{"formula": "α-GaF₃", "case": "geometry: r2SCAN", "measured": "band gap 9.8 eV", "xc": "QSGW", "theoretical bandgap energy [eV]": 12.49}
{"formula": "Ba₆Al₄(B₆O₁₃)(B₆O₁₄)(BO₃)₂", "sg": "P1̄", "case": "geometry: r2SCAN", "xc": "B3LYP", "theoretical bandgap energy [eV]": 6.61}
{"formula": "rock-salt NaF", "sg": "Fm-3m", "case": "on the r2SCAN structure", "measured": "band gap 11.6 eV (NaCl structure)", "xc": "HSE06 hybrid DFT", "theoretical bandgap energy [eV]": 8.64}
{"formula": "Magnéli phase V₅O₉", "measured": "band gap 0.2 eV", "xc": "HSE06 hybrid DFT", "theoretical bandgap energy [eV]": 1.47}
{"formula": "Cs₃Nb₂AsSe₁₁", "sg": "Cc", "case": "after r2SCAN+rVV10 structural relaxation", "xc": "G₀W₀@PBE", "theoretical bandgap energy [eV]": 2.23}
{"formula": "orthorhombic ZnGeN₂", "sg": "Pna2₁", "case": "geometry: r2SCAN", "measured": "band gap 3.4 eV (direct)", "xc": "CAM-B3LYP", "theoretical bandgap energy [eV]": 6.30}
{"formula": "gamma-CsPbI₃", "case": "after r2SCAN+rVV10 structural relaxation", "xc": "r2SCAN with spin-orbit coupling", "theoretical bandgap energy [eV]": 1.00}
{"formula": "Hg3AsS4Br", "sg": "P63mc", "measured": "optical gap 2.43 eV (taken as an indirect gap, at room temperature, from a Tauc plot of absorption, on a single crystal)", "xc": "r2SCAN0", "theoretical bandgap energy [eV]": 3.31}
{"formula": "Hg₂SO₄", "sg": "P2/c", "xc": "r2SCAN+D3", "theoretical bandgap energy [eV]": 2.46}
{"formula": "BaTiSi₃O₉", "sg": "P6̄c2", "xc": "HSE06 hybrid DFT", "theoretical bandgap energy [eV]": 5.08}
{"formula": "NaBO₂", "sg": "R3̄c", "xc": "HSE06 hybrid DFT", "theoretical bandgap energy [eV]": 5.90}
{"formula": "HgIn2Se4", "sg": "I-4", "measured": "band gap 1.45 eV", "xc": "HSE06 hybrid DFT", "theoretical bandgap energy [eV]": 1.49}
{"formula": "AlI₃", "sg": "P2₁/c", "xc": "HSE06 hybrid DFT", "theoretical bandgap energy [eV]": 4.38}
{"formula": "ZrSe₃", "sg": "P2₁/m", "case": "after r2SCAN+rVV10 structural relaxation", "measured": "optical gap 1.25 eV (ZrSe3 type)", "xc": "DD-RSH-CAM with spin-orbit coupling", "theoretical bandgap energy [eV]": 1.03}
{"formula": "Cs₂Ba₃(P₂O₇)₂", "sg": "P2₁2₁2₁", "case": "geometry: r2SCAN", "xc": "HISS", "theoretical bandgap energy [eV]": 7.50}
{"formula": "antifluorite Mg₂Sn", "measured": "band gap 0.35 eV (antifluorite, 0 K)", "xc": "HSEsol", "theoretical bandgap energy [eV]": 0.24}
{"formula": "KPb₂Cl₅", "sg": "P2₁/c", "case": "after r2SCAN+rVV10 structural relaxation", "measured": "band gap 4.79 eV (monoclinic)", "xc": "HSE06 hybrid DFT", "remark": "it relaxed far from the starting structure", "theoretical bandgap energy [eV]": 4.59}
{"formula": "Sr(N₃)₂", "sg": "Fddd", "xc": "HSEsol", "theoretical bandgap energy [eV]": 4.94}
{"formula": "double perovskite Ba₂MgWO₆", "sg": "Fm3̄m", "case": "geometry: r2SCAN", "xc": "G₀W₀@r2SCAN, plus r2SCAN's shift by spin-orbit coupling", "theoretical bandgap energy [eV]": 4.75}
{"formula": "xenotime YPO4", "sg": "I41/amd", "case": "on the r2SCAN structure", "measured": "optical gap 8.55 eV (powder, 7 K, exciton peak in VUV luminescence excitation spectrum)", "xc": "B3LYP", "theoretical bandgap energy [eV]": 8.12}
{"formula": "CaZnOS", "sg": "P6₃mc", "case": "geometry: r2SCAN", "measured": "band gap 3.7 eV (hexagonal)", "xc": "HISS", "theoretical bandgap energy [eV]": 4.65}
{"formula": "Cd₄P₂I₃", "sg": "Pbca", "case": "after r2SCAN+rVV10 structural relaxation", "xc": "B3LYP", "theoretical bandgap energy [eV]": 2.69}
{"formula": "α-BiTaO₄", "case": "geometry: r2SCAN", "measured": "BiTaO4 (P-1): band gap 3.06 eV (powder, UV-vis diffuse reflectance)", "xc": "r2SCANh", "theoretical bandgap energy [eV]": 4.32}
{"formula": "OsO4", "sg": "C2/c", "xc": "HSE06+D3", "theoretical bandgap energy [eV]": 4.91}
{"formula": "TlGaTe₂", "sg": "I4/mcm", "measured": "band gap 0.84 eV (thermal gap from electrical transport)", "xc": "HSE06 hybrid DFT", "theoretical bandgap energy [eV]": 1.01}
{"formula": "NaI", "sg": "Fm3̄m", "measured": "band gap 5.9 eV (at an uncertain temperature)", "xc": "vdW-DF3-opt2", "theoretical bandgap energy [eV]": 3.59}
{"formula": "chalcopyrite CuInTe₂", "case": "after r2SCAN+rVV10 structural relaxation", "measured": "band gap 0.97 eV (single crystal, 300 K, direct, n-type, In-annealed, optical absorption)", "xc": "PBE0", "theoretical bandgap energy [eV]": 1.60}
{"formula": "marcasite-type OsSb₂", "case": "geometry: r2SCAN", "measured": "band gap 0.2 eV", "xc": "HISS", "theoretical bandgap energy [eV]": 1.09}
{"formula": "Eu₃S₄", "sg": "I4̄3d", "measured": "optical gap 1.7 eV (Th3P4 type, optical absorption edge)", "xc": "B3LYP", "theoretical bandgap energy [eV]": 0.00}
{"formula": "FeGe(OH)₆", "sg": "P1", "xc": "vdW-DF3-opt2", "theoretical bandgap energy [eV]": 0.11}
{"formula": "Sn₂P₂Se₆", "sg": "P2₁/c", "case": "after r2SCAN+rVV10 structural relaxation", "measured": "band gap 1.73 eV (single crystal)", "xc": "an optimally tuned hybrid with spin-orbit coupling", "theoretical bandgap energy [eV]": 1.81}
{"formula": "CuSCN", "sg": "Pbca", "case": "on the r2SCAN structure", "measured": "CuSCN (phase not stated): band gap 3.4 eV (p-type)", "xc": "an optimally tuned hybrid with spin-orbit coupling", "theoretical bandgap energy [eV]": 4.26}